| Crystal | Symmetry | Case | Theory | Result | experiment |
|---|---|---|---|---|---|
| CaIrO3-type magnesium metagermanate | - | -1% biaxial strain in the (010) plane | DFT (r2SCAN) | a-axis lattice constant 2.781 Å; b 9.381 Å; c-axis lattice parameter 6.861 Å; D_calc 5.377 g cm⁻³; avg. NN distance r_NN 1.921 Å; minimum first-shell distance around Ge 1.886 Å | unstrained MgGeO3 (ilmenite, R-3): density 4.97 g/cm³ |
| MgZr3N | Pmmm | -1.2% uniaxial strain along [100] | DFT (r2SCAN) | a-axis lattice constant 3.290 Å; b 4.439 Å; c-axis lattice parameter 6.500 Å; D_calc 5.457 g cm⁻³; avg. NN distance r_NN 2.434 Å; minimum first-shell distance around N 2.219 Å | - |
| cubic zirconium nitride | - | +3% biaxial strain in the (111) plane | DFT (r2SCAN) | a-axis lattice constant 4.642 Å; D_calc 7.001 g cm⁻³; avg. NN distance r_NN 2.321 Å; minimum first-shell distance around N 2.321 Å; longest N bond length in the first coordination shell 2.321 Å; out-of-plane strain ε_⊥ for the (111) orientation -2.442 % | unstrained ZrN (Fm-3m): a = 4.575 Å; unstrained ZrN (cubic, Fm-3m): density 7.32 g/cm³ (293 K) |
| Ba2SrMg2As4 | C2/m | - | DFT (r2SCAN) | a-axis lattice constant 16.83 Å; b 4.608 Å; c-axis lattice parameter 7.116 Å; D_calc 4.585 g cm⁻³; avg. NN distance r_NN 2.830 Å; β (conventional cell) 111.1 degrees | - |
| skutterudite iridium triantimonide | - | -0.8% biaxial strain in the (111) plane | DFT (r2SCAN) | a-axis lattice constant 9.295 Å; D_calc 9.222 g cm⁻³; avg. NN distance r_NN 2.625 Å; minimum first-shell distance around Ir 2.624 Å; longest Ir bond length in the first coordination shell 2.635 Å; out-of-plane strain ε_⊥ for the (111) orientation 0.579 % | unstrained IrSb3 (Im-3): a = 9.253 Å; unstrained IrSb3 (skutterudite, Im-3): density 9.35 g/cm³ |
| Cs2Rb2BeAsP | R3m | - | DFT (r2SCAN) | a-axis lattice constant 5.945 Å; c-axis lattice parameter 27.40 Å; D_calc 3.277 g cm⁻³; avg. NN distance r_NN 2.930 Å; minimum first-shell distance around P 1.982 Å; longest P bond length in the first coordination shell 1.982 Å | - |
| CsOsF6 (cesium hexafluoroosmate(V)) | R-3m | - | hybrid DFT (HSE06) | a-axis lattice constant 8.152 Å; c-axis lattice parameter 8.258 Å; D_calc 4.582 g cm⁻³; avg. NN distance r_NN 2.045 Å | - |
| D019 Ni3In | - | - | DFT (r2SCAN) | a-axis lattice constant 5.288 Å; c-axis lattice parameter 4.184 Å; D_calc 9.534 g cm⁻³; avg. NN distance r_NN 2.518 Å; In–neighbour distance averaged over the 12 closest atoms 2.647 Å | a = 5.33, c = 4.25 Å (DO19) |
| Fe5Al4Si | P4/mmm | -3% biaxial strain in the (110) plane | DFT (PBEsol) | a-axis lattice constant 2.797 Å; c-axis lattice parameter 13.74 Å; D_calc 6.421 g cm⁻³; avg. NN distance r_NN 2.357 Å; minimum first-shell distance around Fe 2.311 Å; longest Fe bond length in the first coordination shell 2.817 Å | - |
| MoN2 (molybdenum dinitride) | P6_3/mmc | -1.2% uniaxial strain along [11-20] | DFT (r2SCAN) | a-axis lattice constant 2.915 Å; c-axis lattice parameter 7.738 Å; D_calc 7.289 g cm⁻³; avg. NN distance r_NN 1.614 Å; minimum first-shell distance around N 1.380 Å; longest N bond length in the first coordination shell 1.380 Å | - |
| InAl2NSb2 | Cm | - | DFT (r2SCAN) | a-axis lattice constant 13.92 Å; b 3.138 Å; c-axis lattice parameter 6.640 Å; D_calc 5.072 g cm⁻³; avg. NN distance r_NN 2.323 Å; β (conventional cell) 105.8 degrees | - |
| CsKScInCl6 | R3 | - | DFT (r2SCAN) | a-axis lattice constant 7.876 Å; c-axis lattice parameter 17.87 Å; D_calc 2.825 g cm⁻³; avg. NN distance r_NN 2.725 Å | - |
| Mg2Cd3Se5 | R-3m | - | hybrid DFT (HSE06) | a-axis lattice constant 3.964 Å; c-axis lattice parameter 48.54 Å; D_calc 5.890 g cm⁻³; avg. NN distance r_NN 2.787 Å; minimum first-shell distance around Se 2.759 Å; longest Se bond length in the first coordination shell 2.835 Å | - |
| Ga2AsSb | P3m1 | at 2 GPa | DFT (r2SCAN) | a-axis lattice constant 4.121 Å; c-axis lattice parameter 13.59 Å; D_calc 5.583 g cm⁻³; avg. NN distance r_NN 2.498 Å; minimum first-shell distance around Sb 2.569 Å; longest Sb bond length in the first coordination shell 2.636 Å | - |
| AgCu2I4 | I-4 | - | DFT (r2SCAN) | a-axis lattice constant 6.184 Å; c-axis lattice parameter 11.90 Å; D_calc 5.417 g cm⁻³; avg. NN distance r_NN 2.615 Å | - |
| ordered Pt3Si0.5Ge1.5 | C2/m | - | DFT (r2SCAN) | a-axis lattice constant 12.30 Å; b 3.373 Å; c-axis lattice parameter 7.641 Å; D_calc 14.84 g cm⁻³; avg. NN distance r_NN 2.556 Å; β (conventional cell) 90.32 degrees | - |
| vacancy-ordered double perovskite cesium tellurium chloride | - | - | DFT (r2SCAN) | a-axis lattice constant 10.54 Å; D_calc 3.433 g cm⁻³; avg. NN distance r_NN 2.816 Å | a = 10.467 Å (single crystal, 293 K, single-crystal X-ray diffraction), density 3.501 g/cm³ (K2PtCl6 type, 298 K, pycnometry in toluene) |
| Cd2V2O7 | C2/m | - | DFT (r2SCAN) | a-axis lattice constant 7.056 Å; b 9.064 Å; c-axis lattice parameter 5.006 Å; D_calc 4.669 g cm⁻³; avg. NN distance r_NN 1.808 Å; β (conventional cell) 102.9 degrees | a = 7.088, b = 9.091, c = 4.963 Å (on the paper's own axes) |
| ordered CaS0.5Se0.5 | R-3m | +0.75% biaxial strain in the (0001) plane | DFT (r2SCAN) | a-axis lattice constant 4.147 Å; c-axis lattice parameter 20.08 Å; D_calc 3.184 g cm⁻³; avg. NN distance r_NN 2.905 Å; minimum first-shell distance around Ca 2.888 Å; longest Ca bond length in the first coordination shell 2.955 Å | - |
| ordered Mg0.25Zn0.75Se0.75Te0.25 | R3m | - | DFT (r2SCAN) | a-axis lattice constant 4.138 Å; c-axis lattice parameter 40.65 Å; D_calc 4.835 g cm⁻³; avg. NN distance r_NN 2.485 Å | - |
| Nb3Te2 | I4/mmm | - | r2SCAN+D3(BJ) | a-axis lattice constant 3.492 Å; c-axis lattice parameter 18.26 Å; D_calc 7.960 g cm⁻³; avg. NN distance r_NN 2.878 Å; minimum first-shell distance around Te 2.874 Å; longest Te bond length in the first coordination shell 2.983 Å | - |
| Cd2SSe | Pmn21 | - | DFT (r2SCAN) | a-axis lattice constant 4.246 Å; b 8.503 Å; c-axis lattice parameter 5.994 Å; D_calc 5.155 g cm⁻³; avg. NN distance r_NN 2.572 Å | - |
| TiRu2Ge | Fm-3m | - | DFT (r2SCAN) | a-axis lattice constant 6.039 Å; D_calc 9.730 g cm⁻³; avg. NN distance r_NN 2.615 Å; minimum first-shell distance around Ti 2.615 Å; longest Ti bond length in the first coordination shell 2.615 Å | a = 6.034 Å (polycrystal, 300 K, powder X-ray diffraction) |
| PtNiGeSi | Pmn2_1 | - | DFT (r2SCAN) | a-axis lattice constant 3.541 Å; b 5.456 Å; c-axis lattice parameter 5.919 Å; D_calc 10.30 g cm⁻³; avg. NN distance r_NN 2.369 Å | - |
| Si5C | P3m1 | at 4 GPa | DFT (r2SCAN) | a-axis lattice constant 3.546 Å; c-axis lattice parameter 8.912 Å; D_calc 2.608 g cm⁻³; avg. NN distance r_NN 2.109 Å; minimum first-shell distance around C 1.901 Å; longest C bond length in the first coordination shell 2.118 Å | - |
| Ag2HgSnS4 | I-42m | +0.5% uniaxial strain along [001] | DFT (r2SCAN) | a-axis lattice constant 5.743 Å; c-axis lattice parameter 12.00 Å; D_calc 5.565 g cm⁻³; avg. NN distance r_NN 2.476 Å; minimum first-shell distance around Ag 2.547 Å; longest Ag bond length in the first coordination shell 2.547 Å | unstrained Ag2HgSnS4 (orthorhombic): density 5.774 g/cm³ (calculated from lattice parameters, X-ray) |
| PbSnSeTe | Pmm2 | - | DFT (r2SCAN) | a-axis lattice constant 4.411 Å; b 6.322 Å; c-axis lattice parameter 9.002 Å; D_calc 7.044 g cm⁻³; avg. NN distance r_NN 3.015 Å; Te–neighbour distance averaged over the 6 closest atoms 3.213 Å | - |
| ordered Cs0.5K0.5GeF3 | Pm | - | hybrid DFT (HSE06) | a-axis lattice constant 5.026 Å; b 5.948 Å; c-axis lattice parameter 7.630 Å; D_calc 3.265 g cm⁻³; avg. NN distance r_NN 2.051 Å; β (conventional cell) 105.9 degrees | - |
| SrPH | R3m | - | DFT (r2SCAN) | a-axis lattice constant 4.659 Å; c-axis lattice parameter 10.03 Å; D_calc 3.160 g cm⁻³; avg. NN distance r_NN 1.857 Å | - |
| Rb2SeCl4Br2 | I4/mmm | - | DFT (r2SCAN) | a-axis lattice constant 7.294 Å; c-axis lattice parameter 10.21 Å; D_calc 3.371 g cm⁻³; avg. NN distance r_NN 2.726 Å; average Br nearest-neighbor distance 2.581 Å | - |
| CuAlSn2O6 | R3 | at 16 GPa | DFT (r2SCAN) | a-axis lattice constant 5.159 Å; c-axis lattice parameter 13.11 Å; D_calc 6.988 g cm⁻³; avg. NN distance r_NN 1.920 Å; minimum first-shell distance around O 1.858 Å; longest O bond length in the first coordination shell 2.118 Å | - |
| BaAgGaGe2 | I-4m2 | - | DFT (r2SCAN) | a-axis lattice constant 4.648 Å; c-axis lattice parameter 10.61 Å; D_calc 6.670 g cm⁻³; avg. NN distance r_NN 2.802 Å | - |